compound	space group	case	observed	theory	remark	result
SiC	Imm2	under 2 GPa pressure	SiC (R3m) at ambient pressure: volume 10.33 Å³/atom (diffraction)	PET-MAD-S 1.6 (machine-learned potential)	-	average volume per atom 11 Å³ per atom
Al$_5$CuPt$_2$	Pm	constrained to the Ni$_2$CuAl$_5$ lattice	-	PBEsol	-	room-temperature resistivity 15 μΩ cm
NiAs-type BaO	P63/mmc	-1.2% uniaxial strain along [1-100]	-	HSE06	-	softest optical mode frequency at q = 0 (negative if unstable) 77.48 cm-1
Zr3NiN	Cmcm	-	-	PET-OMat-S (machine-learned potential)	without LO-TO splitting	highest phonon wavenumber at q = 0 (without LO–TO splitting) 478 cm-1
AlInAg$_2$S$_2$Se$_2$	P1	-	-	HSE06	-	theoretical lowest direct bandgap 1.905 eV
Al$_2$MgGeO$_6$	R3	-	-	r2SCAN	-	conduction-band effective mass 0.42 mₑ
Pt3Au6ZnHg2	Cmm2	-	-	PBEsol	-	theoretical energy gap 0.0 eV
PtCu6Zn	P4/mmm	-	-	MACE-MPA-0 (machine-learned potential)	-	formation enthalpy -0.1 eV per atom
SnGaKS$_4$	I$\bar{4}$	(001)-plane biaxial strain: -0.75%	-	r2SCAN	-	softest optical mode frequency at q = 0 (negative if unstable) 70.69 cm-1; average high-frequency dielectric constant 4.408; mean long-wavelength refractive index 2.099; optical anisotropy Δn (n$_e$ − n$_o$) -0.044
ZnHgSeS	Cc	+1.2% strain applied along the [010] axis	-	HSE06	-	theoretical energy gap 1.2 eV
LaSe2	C2/m	-	-	HSE12	-	average volume per atom 30 Å³ per atom
BaSrHf3S8	Cm	-	-	HSE06	-	theoretical lowest direct bandgap 2.743 eV
GaAl4As4Sb	Imm2	-	-	PET-MAD-S 1.6+D3(BJ) (machine-learned potential)	without LO-TO splitting	highest phonon wavenumber at q = 0 (without LO–TO splitting) 388 cm-1
BaS2	I4/mcm	+1.5% biaxial strain in the (001) plane	BaS2 (C2/c): band gap 2.72 eV (nanostructure, diffuse reflectance)	DD-r²SCANH	-	theoretical energy gap 3.0 eV
Lu3InN	Pm-3m	on the lattice of Sc3InN	-	BEEF-vdW	-	DOS within ~0.2 eV of E$_F$ 0.330 states/eV per atom
Ba2Ag2AsP	P-6m2	-	-	B3LYP	-	average volume per atom 29 Å³ per atom
Sr2BiSbO6	R-3	-	-	MACE-MPA-0 (machine-learned potential)	-	second-order elastic constant C$_{44}$ 36.21 GPa; ν$_H$ 0.337; polycrystalline longitudinal sound velocity 5.166 km s⁻¹; transverse sound velocity v$_t$ of the polycrystalline aggregate 2.562 km s⁻¹; Debye characteristic temperature from elastic data 344.8 K
Mg3Zn3S4Te2	P3m1	-	-	PBEsol	-	average volume per atom 24 Å³ per atom
CoRuZrSc	P4mm	(100)-plane biaxial strain: +1.2%	-	PBEsol	-	DOS within ~0.2 eV of E$_F$ 0.427 states/eV per atom; average Fermi velocity 3.363 10⁵ m/s; total energy per atom referenced to zero strain 4.655 meV per atom; mean in-plane stress σ$_∥$ (positive = tensile) 3.833 GPa
LuScN2	Cmmm	-	-	MS0	-	theoretical lowest direct bandgap 0.278 eV
SnSiSe$_4$	I$\bar{4}$	-	-	PBEsol	-	theoretical lowest direct bandgap 1.448 eV
ZnLiKTe$_2$	P3m1	-	-	PBEsol	doubtful	average high-frequency dielectric constant 6.317; mean long-wavelength refractive index 2.513
AlIn$_4$N$_5$	R3m	-	-	r2SCAN	-	average volume per atom 15 Å³ per atom
TaIrSi	F-43m	-4.5% uniaxial strain along [111], other dimensions held	-	PBEsol	-	softest optical mode frequency at q = 0 (negative if unstable) 214.9 cm-1
Ti$_3$SeO$_5$	P31m	-	-	r²SCAN+D3(BJ)	-	average volume per atom 15 Å³ per atom
CdBa$_2$S$_3$	Immm	-	-	r2SCAN	-	mass per unit volume 4.666 g/cm3; mean nearest-neighbour (NN) spacing 2.921 angstrom; a-axis lattice constant 4.259 angstrom; lattice parameter b 6.289 angstrom; unit-cell edge length c 12.84 angstrom; Cd-site bond length averaged over the 6 nearest neighbours 2.921 angstrom
AgYS$_2$	Pmm2	-	-	PBEsol	-	softest optical mode frequency at q = 0 (negative if unstable) 67.08 cm-1
Al$_4$CdAs$_4$Te	R3m	-	-	PBEsol	-	bulk modulus K 64 GPa
AuNi$_3$Ca$_2$	R$\bar{3}$m	-	-	AM05	-	formation enthalpy -0.3 eV per atom
BiRb$_2$CsF$_6$	R3	(0001)-plane biaxial strain: -1%	-	r2SCAN	-	softest optical mode frequency at q = 0 (negative if unstable) 61.97 cm-1; average high-frequency dielectric constant 2.177; mean long-wavelength refractive index 1.476; optical anisotropy Δn (n$_e$ − n$_o$) -0.015
Pb$_2$ZnMgBr$_8$	C2/m	-1.5% strain applied along the [010] axis	-	r²SCAN+D3(BJ)	-	average volume per atom 30 Å³ per atom
Nb$_2$N	R$\bar{3}$m	-	Nb2N (Co2N type): formation enthalpy -59.4 kcal/mol, or -0.859 eV/atom (298 K)	RPA@r²SCAN	-	formation enthalpy -0.8 eV per atom